{"formula": "CoTiSi", "sg": "P6̄2m, hexagonal", "case": "ε_biax = +1% in the (0001) plane, all other strains zero", "xc": "SevenNet-0 (machine-learned potential)", "energy relative to the unstrained cell [meV/atom]": 2.968, "mean in-plane stress, positive in tension [GPa]": 3.546}
{"formula": "MnSc₄Si₃", "sg": "I4/mcm, tetragonal", "xc": "DFT (PBE)", "lattice constant a [Å]": 10.35, "lattice constant c [Å]": 5.167}
{"formula": "HfWO₄", "sg": "P2/c, monoclinic", "xc": "DFT (LDA)", "remark": "doubtful: it includes the strain energy of another functional's geometry", "formation energy [eV per atom]": -2.89}
{"formula": "Ge₂SbAlS₅", "case": "2D sheet, under an in-plane biaxial strain of -0.8%", "xc": "DFT (PBEsol)", "computed smallest direct gap [eV]": 0.765}
{"formula": "Ti₂SrSnO₆", "sg": "Fm3̄m, cubic", "xc": "SevenNet-0 (machine-learned potential)", "formation energy [eV per atom]": -2.70}
{"formula": "PbSnTl₂I₆", "sg": "P4/mmm, tetragonal", "case": "in the unit cell of Cs₂SnPbI₆", "xc": "DFT (PBE)", "computed band gap [eV]": 0.66}
{"formula": "AlGaN₂", "sg": "Cm, monoclinic", "case": "Cm ordered phase, 44% dissimilar pairs", "xc": "PET-OMAD-S+D3(BJ) (machine-learned potential)", "energy relative to the Cm order with 56% unlike pairs [meV/atom]": 1.658}
{"formula": "ZrHfO₄", "sg": "I4₁/a, tetragonal", "xc": "SevenNet-l3i5+D3(BJ) (machine-learned potential)", "shear modulus (Hill average) [GPa]": 57.68, "Young's modulus (Hill average) [GPa]": 156.1, "energy relative to the Pmmn structure [meV/atom]": -1.61, "Poisson's ratio (Hill average)": 0.353}
{"formula": "rhombohedral TiBaO₃", "case": "(0001) plane strained biaxially by -2%", "expt.": "unstrained TiBaO3 (R3m): a = 5.655, c = 6.955 Å (diffraction); unstrained TiBaO3 (perovskite, P4mm): density = 6.02 g/cm³", "xc": "DFT (PBE)", "lattice constant a [Å]": 5.633, "lattice constant c [Å]": 7.137, "density [g/cm³]": 5.922, "mean distance to the nearest neighbour [Å]": 2.061, "shortest distance from Ti to its first shell of neighbours [Å]": 1.877, "longest distance from Ti to its first shell of neighbours [Å]": 1.877}
{"formula": "InC", "sg": "Fm-3m", "xc": "MACE-MPA-0 (machine-learned potential)", "shear modulus (Hill average) [GPa]": 37.33, "Young's modulus (Hill average) [GPa]": 99.60, "elastic constant C11 [GPa]": 153.5, "elastic constant C12 [GPa]": 73.08, "elastic constant C44 [GPa]": 35.53, "Poisson's ratio (Hill average)": 0.334}
{"formula": "LiRhSc2", "sg": "Fm-3m", "xc": "MS2", "computed band gap [eV]": 0.00}
{"formula": "MoHfN₂", "sg": "P6̄m2, hexagonal", "xc": "DFT (LDA)", "remark": "doubtful: it includes the strain energy of another functional's geometry", "formation energy [eV per atom]": -1.25}
{"formula": "Mo₂S₃Te", "sg": "Imm2, orthorhombic", "case": "ε_biax = +2.25% in the (010) plane, all other strains zero", "xc": "MACE-MPA-0+D3(BJ) (machine-learned potential)", "energy relative to the unstrained cell [meV/atom]": 15.69, "mean in-plane stress, positive in tension [GPa]": 5.250}
{"formula": "FeNiLuO₄", "sg": "R3m, rhombohedral", "case": "(0001) plane strained biaxially by -1%", "xc": "DFT (PBE)", "volume [Å³ per atom]": 11.7}
{"formula": "MoWS₄", "case": "2D sheet", "xc": "hybrid DFT (HSE06)", "remark": "doubtful: the k-points may have missed a band edge, or a crossing of bands", "computed smallest direct gap [eV]": 0.349}
{"formula": "GaIn₂N₃", "sg": "Pm, monoclinic", "case": "uniaxial strain ε = +1.2% along [010]", "xc": "DFT (PBEsol)", "lattice constant a [Å]": 5.896, "lattice constant b [Å]": 3.439, "lattice constant c [Å]": 8.347, "density [g/cm³]": 6.698, "mean distance to the nearest neighbour [Å]": 2.037, "shortest distance from Ga to its first shell of neighbours [Å]": 1.957}
{"formula": "In₂PAs", "sg": "P3m1, trigonal", "xc": "PET-OMAD-S (machine-learned potential)", "lowest optical phonon at the zone centre (negative if imaginary) [cm⁻¹]": 46.65}
{"formula": "Ca2OsGaO6", "sg": "Fm-3m", "xc": "DFT (r2SCAN)", "remark": "not the ground state", "magnetic moment [μB per atom]": 0.30}
{"formula": "SnHfTl₄F₁₂", "sg": "P3̄m1, trigonal", "xc": "DFT (LDA)", "electron effective mass [electron masses]": 0.69}
{"formula": "zinc-blende GaSb", "sg": "F-43m", "case": "+1.6% biaxial strain in the (110) plane", "xc": "MACE-MPA-0+D3(BJ) (machine-learned potential)", "volume [Å³ per atom]": 29.3}
{"formula": "InSe", "sg": "I4/mcm, tetragonal", "case": "uniaxial strain ε = -2% along [001]", "expt.": "unstrained InSe (ε and β): band gap = 1.25 eV (298 K, direct, approximate)", "xc": "DFT (PBEsol)", "computed band gap [eV]": 0.00}
{"formula": "TaTiSi₄", "sg": "Pmma, orthorhombic", "xc": "DFT (LDA)", "computed band gap [eV]": 0.00}
{"formula": "WRuCN", "sg": "Pmm2, orthorhombic", "xc": "DFT (PBEsol)", "magnetic moment [μB per atom]": 0.07}
{"formula": "GaAl2P3", "sg": "P3m1", "xc": "HSE06@PBE", "computed smallest direct gap [eV]": 2.959}
{"formula": "Mo₃HfN₄", "sg": "P3̄m1, trigonal", "xc": "PET-OMAD-S (machine-learned potential)", "formation energy [eV per atom]": -0.81}
{"formula": "Si₁₁C", "sg": "Pm, monoclinic", "case": "(001) plane strained biaxially by -1%", "xc": "GFN1-xTB (tight binding)", "density of states within about 0.4 eV of the Fermi level [states/eV per atom]": 0.108, "energy relative to the unstrained cell [meV/atom]": 2.304, "mean in-plane stress, positive in tension [GPa]": -1.793}
{"formula": "AlGa", "sg": "R3̄m, rhombohedral", "xc": "DFT (LDA)", "remark": "doubtful: it includes the strain energy of another functional's geometry", "energy relative to the Cmmm structure [meV/atom]": 3.55}
{"formula": "VAuSr₃O₆", "sg": "R3̄c, rhombohedral", "xc": "DFT (r2SCAN)", "largest spin moment on one atom [μB]": 0.000}
{"formula": "Hf3Ti3N4", "sg": "R32", "case": "at 4 GPa", "xc": "vdW-DF-cx", "density of states within about 0.2 eV of the Fermi level [states/eV per atom]": 0.401}
{"formula": "AuW", "sg": "Pm3̄m, cubic", "xc": "MACE-MPA-0 (machine-learned potential)", "formation energy [eV per atom]": 0.79}
{"formula": "Zn₁₃Fe", "sg": "C2/m, monoclinic", "case": "(001) plane strained biaxially by -2%", "xc": "DFT (PBE)", "density of states within about 0.4 eV of the Fermi level [states/eV per atom]": 0.311, "spin polarisation near the Fermi level [%]": -15.49, "largest spin moment on one atom [μB]": 0.887, "mean in-plane stress, positive in tension [GPa]": -3.177}
{"formula": "In₃P₂As", "sg": "Imm2, orthorhombic", "xc": "DFT (PBE)", "formation energy [eV per atom]": -0.25}